Computed values

When 8H-ZnS is calculated with PBEsol, the mean electron mass is 0.17 electron masses. As measured, ZnS (phase not stated) has an electron mass of 0.28 m_e (at Γ). When tetragonal Zr₂SiGeO₈ [I4̄m2, #119] is calculated with SCAN+rVV10, the hole mass (harmonic mean over directions) is 2.615 m_e and the median energy of the optical transitions is 9.325 eV. When orthorhombic IrCr₂SbO₈ [Cmmm, #65] (in the unit cell of IrCr₂BiO₈) is calculated with HSE06 (remark: doubtful), the net moment is 0.33 μB per atom. We ran RPA@PBEsol on monoclinic GaN₄ [C2/m, #12] (remark: doubtful: it includes the strain energy of another functional's geometry) and found that its energy of formation is 0.83 eV per atom. When orthorhombic FeSnPb [Ima2, #46] (antiferromagnetic order between adjacent (100) planes) is calculated with rMS-RPBEl, the density of states within about 0.4 eV of the Fermi level is 0.771 states/eV per atom and the largest spin moment on one atom is 2.303 μB. We ran PET-OMat-S (machine-learned potential) on orthorhombic MgCd₃Zr₄Bi₄ [Amm2, #38] and found that its volume is 25.7 Å³ per atom. When Sc6PtS2 [P-62m] is calculated with PBEsol, the density of states within about 0.2 eV of the Fermi level is 1.121 states/eV per atom, the shear modulus (Hill average) is 40.62 GPa, the Young's modulus (Hill average) is 106.3 GPa, the elastic constant C11 is 137.0 GPa, the elastic constant C12 is 82.69 GPa and the elastic constant C13 is 66.24 GPa. When tetragonal Lu₂Ni₃MnGe₄ [P4̄m2, #115] is calculated with PBEsol, the density of states within about 0.2 eV of the Fermi level is 0.536 states/eV per atom, the spin polarisation near the Fermi level is 4.06 % and the largest spin moment on one atom is 1.990 μB. We ran PET-OMat-S (machine-learned potential) on IrNi4 [Immm] and found that its energy of formation is 0.03 eV per atom. We ran r²SCAN on HfTiPd2Ge4 [P4mm] and found that its bulk modulus is 130 GPa. When tetragonal Na₂ZnSnS₄ [I4̄2m, #121] is calculated with r²SCAN, the volume is 24.7 Å³ per atom. When cubic CaSiSe₃ [Pm3̄m, #221] is calculated with HISS, the volume is 22.9 Å³ per atom. When trigonal Na₂SrSe₂ [P3̄m1, #164] is calculated with HSE03, the computed smallest direct gap is 3.188 eV and the hole mass (harmonic mean over directions) is 1.303 m_e. We ran HSE06 on rhombohedral MgCd₄S₃Se₂ [R3m, #160] and found that its mean electron mass is 0.16 electron masses. When MoPtSi [Cmmm] is calculated with SevenNet-l3i5 (machine-learned potential) (remark: doubtful: it relaxed to a cell whose proportions differ from the given one's by over 8%; without LO-TO splitting), the top optical phonon is 330 cm⁻¹. We ran HSE06 on hexagonal KNbS₂ [P6̄m2, #187] and found that its elastic constant C33 is 168.2 GPa, its elastic constant C44 is 42.56 GPa, its Poisson's ratio (Hill average) is 0.237, its longitudinal speed of sound in a polycrystal is 5.950 km/s, its transverse speed of sound in a polycrystal is 3.492 km/s and its elastic Debye temperature is 425.6 K. We ran r²SCAN on rhombohedral Zn₂Ga₃AlO₈ [R3̄m, #166] and found that its mean electron mass is 0.28 electron masses. When HfNiSi3 [P2/m] (+1.6% biaxial strain in the (100) plane, other dimensions held) is calculated with r²SCAN, the mean distance to the nearest neighbour is 2.337 Å, the shortest distance from Ni to its first shell of neighbours is 2.174 Å and the longest distance from Ni to its first shell of neighbours is 2.248 Å. When tetragonal TiAg₈ [I4/mmm, #139] is calculated with SevenNet-0 (machine-learned potential), the elastic constant C44 is 26.52 GPa, the Poisson's ratio (Hill average) is 0.405, the longitudinal speed of sound in a polycrystal is 3.558 km/s, the transverse speed of sound in a polycrystal is 1.420 km/s and the elastic Debye temperature is 183.5 K. We ran rev-vdW-DF2 on ZrMo2O8 [C2/m] (-1.6% uniaxial strain along [001]) and found that its hole mass (harmonic mean over directions) is 2.269 m_e, its energy relative to the unstrained cell is 0.454 meV/atom and its uniaxial stress, positive in tension is -0.196 GPa. We ran PET-OMat-S (machine-learned potential) on orthorhombic Au₂Cu₂SnBi [Cmmm, #65] and found that its volume is 19.7 Å³ per atom. When InAl5As4P2 [P3m1] is calculated with r²SCAN, the density is 3.693 g/cm³, the mean distance to the nearest neighbour is 2.432 Å, the lattice constant a is 4.006 Å, the lattice constant c is 19.78 Å and the mean distance from the P site to its 4 nearest neighbours is 2.442 Å. We ran r2SCAN+rVV10 on 2H-TaS2 [P63/mmc] and found that its volume is 19.4 Å³ per atom. Measurements on it find a volume of 19.18 Å³/atom (diffraction). We ran PBEsol+DMFT on trigonal Co₃In₂ [P3̄m1, #164] and found that its largest lasting moment of a d shell in the paramagnet is 1.686 μB and its largest instantaneous moment of a d shell is 1.907 μB. We ran WC on Rb2Ag2SnSe4 [C222] (remark: doubtful: it includes the strain energy of another functional's geometry) and found that its energy of formation is -0.56 eV per atom. When tetragonal Hf₂VIn [P4/mmm, #123] (+1% isotropic strain within the (001) plane) is calculated with optB88-vdW, the density of states within about 0.2 eV of the Fermi level is 1.113 states/eV per atom and the mean Fermi velocity is 2.699 10⁵ m/s. We ran r2SCAN+rVV10 on triclinic NiTa₂Cl₁₂ [P1̄, #2] (uniaxial strain ε = -1.2% along [100]) (remark: doubtful) and found that its mean electron mass is 3.90 electron masses. When PtN2O2 [R-3m] (-1.2% uniaxial strain along [1-100]) is calculated with r2SCAN+D3(BJ), the lattice constant a is 3.119 Å, the density is 6.328 g/cm³, the mean distance to the nearest neighbour is 1.661 Å, the shortest distance from Pt to its first shell of neighbours is 2.030 Å, the longest distance from Pt to its first shell of neighbours is 2.037 Å and the mean transverse strain is 0.382 %. We ran HSE06 on cubic TiGa₇ [Fm3̄m, #225] (-1% isotropic strain within the (001) plane) and found that its density of states within about 0.2 eV of the Fermi level is 0.485 states/eV per atom, its energy relative to the unstrained cell is 0.704 meV/atom and its mean in-plane stress, positive in tension is -0.693 GPa. When tetragonal BaSrZrTiO₆ [P4mm, #99] is calculated with PBEsol, the energy of formation is -3.28 eV per atom. We ran r2SCAN-L on tetragonal Fe₈Al [I4/mmm, #139] and found that its net moment is 1.88 μB per atom. We ran LDA on rhombohedral Fe₅Al₂ [R3̄m, #166] and found that its net moment is 1.34 μB per atom.